Computed values

DFT-PBE run on PrOCl in P4/nmm, -3% biaxial strain in the (001) plane finished: D(E) averaged from about 0.2 eV below to about 0.2 eV above EF = 3.627 states/eV per atom, degree of spin polarisation around EF = 100 %, largest local magnetic moment (spin contribution) = 1.942 Bohr magnetons
DFT-PBEsol run on AlB2-type TaB₂ finished: D(E) averaged from about 0.2 eV below to about 0.2 eV above EF = 0.320 states/eV per atom, mean Fermi speed = 8.923 10⁵ m/s, G_VRH = 210.4 GPa, polycrystalline Young's modulus (Hill) = 517.6 GPa, elastic constant C11 = 620.5 GPa, elastic constant C12 = 159.8 GPa [experiment: shear modulus = 228 GPa (powder), Young's modulus = 551 GPa (powder)]
PW91 run on TlCuI3 in P63/mmc finished: D(E) averaged from about 0.2 eV below to about 0.2 eV above EF = 0.618 states/eV per atom
DFT (LDA) run on Sc₂ZnSi in P4/mmm finished: D(E) averaged from about 0.2 eV below to about 0.2 eV above EF = 0.644 states/eV per atom, mean Fermi speed = 2.907 10⁵ m/s
DFT-PBEsol run on Sn₂Pb₇Si in R3m finished: D(E) averaged from about 0.2 eV below to about 0.2 eV above EF = 0.282 states/eV per atom
DFT-PBEsol run on Si₄GeC₃ in P4̄3m (remark: doubtful) finished: D(E) averaged from about 0.2 eV below to about 0.2 eV above EF = 0.118 states/eV per atom
DFT (LDA) run on PtCuAl2 in P2/m, +3% biaxial strain in the (001) plane finished: D(E) averaged from about 0.2 eV below to about 0.2 eV above EF = 0.350 states/eV per atom, mean Fermi speed = 7.073 10⁵ m/s, energy difference ΔE with respect to the unstrained lattice = 21.42 meV/atom, ⟨σ∥⟩ (tension positive) = 7.932 GPa
DFT-PBE run on Si₂GeSn in R3m, (101̄0) plane strained biaxially by +3%, remaining dimensions unchanged finished: D(E) averaged from about 0.2 eV below to about 0.2 eV above EF = 0.065 states/eV per atom, energy difference ΔE with respect to the unstrained lattice = 19.56 meV/atom, ⟨σ∥⟩ (tension positive) = 3.996 GPa
DFT-PBEsol run on WMoGeSi₃ in P4mm, +2% equibiaxial strain in (001) finished: D(E) averaged from about 0.2 eV below to about 0.2 eV above EF = 0.111 states/eV per atom
DFT (LDA) run on bcc Ti finished: D(E) averaged from about 0.2 eV below to about 0.2 eV above EF = 2.019 states/eV per atom, mean Fermi speed = 3.231 10⁵ m/s
vdW-DF-cx run on HfTaTi2Si4 in Pmm2 (remark: doubtful) finished: D(E) averaged from about 0.2 eV below to about 0.2 eV above EF = 0.577 states/eV per atom
DFT-r2SCAN run on BiFeO₃ in R3c, -1% equibiaxial strain in (101̄0) finished: D(E) averaged from about 0.2 eV below to about 0.2 eV above EF = 0.390 states/eV per atom, degree of spin polarisation around EF = -45.61 %, largest local magnetic moment (spin contribution) = 3.369 Bohr magnetons [experiment: BiFeO3 (R3c): ordered moment = 3.9 μB (for Fe, give or take 0.2, including the spin that spreads onto neighbouring oxygen, at 5 K, by inelastic neutron scattering, on a single crystal)]